| crystal | symmetry | system | expt. | functional | remark | result |
|---|---|---|---|---|---|---|
| BaSr2Cl6 | P-6 | - | - | PET-OMat-S (machine-learned potential) | - | volume 27 Å3/atom |
| post-perovskite calcium iridate | - | under 4 GPa | - | optB88-vdW | doubtful | density of states within about 0.2 eV of the Fermi energy 0.642 states/eV per atom; max. atomic spin moment ms 0.194 Bohr magnetons |
| Si5CGe4 | R3m | +2% uniaxial strain along [0001], other dimensions held | - | r2SCAN meta-GGA | - | mean NN distance 2.257 Å; minimum distance from C to its nearest neighbors 1.917 Å; maximum distance from C to its first-shell neighbors 1.917 Å |
| Zr2TiS6 | C2/m, no. 12 | - | - | rev-vdW-DF2 | - | mean distance between the zirconium site and the 6 closest atoms 2.553 Å |
| GeSi2O6 | C2, no. 5 | - | - | GGA-PBE | - | minimum distance from O to its nearest neighbors 1.638 Å; maximum distance from O to its first-shell neighbors 1.769 Å |
| 1T-NiTe2 | P-3m1 | - | bulk modulus 53.3 GPa (synchrotron powder XRD at room temperature) | PBE+D3(BJ) | - | bulk modulus 70 GPa |
| TaW3Se4Te4 | P3m1, no. 156 | - | - | DFT-LDA | - | calculated VBM–CBM gap 0.0 eV |
| Ag2Cu3AuSn2 | Pm | - | - | r2SCAN meta-GGA | - | density of states within about 0.2 eV of the Fermi energy 0.247 states/eV per atom |
| HfZrTi2O8 | C222 | +2% biaxial strain in the (100) plane | - | r2SCAN meta-GGA | - | strain energy per atom 6.287 meV/atom; ⟨σ∥⟩ (tension positive) 4.101 GPa |
| rhombohedral nickel subsulfide | - | - | volume 13.60 Å³/atom (diffraction) | GGA-PBE | - | volume 14 Å3/atom |
| TiVO4 | Cmmm, no. 65 | +3% [001] uniaxial strain | - | GGA-PBE | - | volume 10 Å3/atom |
| HfTiWN3 | P3m1, no. 156 | - | - | GGA-PBE | - | formation energy -1.1 eV per atom |
| MnNi2GaSn | Pnma, no. 62 | - | - | GGA-PBE | - | max. atomic spin moment ms 3.180 Bohr magnetons |
| VSSe | - | two-dimensional structure | - | WC | - | magnetic moment per atom 0.3 μB/atom |
| K2Ga2S3Se | P3m1, no. 156 | - | - | PBE+D3(BJ) | - | formation energy -0.8 eV per atom |
| Na5AgF6 | P2/m, no. 10 | - | - | GGA-PBE | doubtful | directionally averaged hole effective mass (harmonic mean) 9.235 m0 |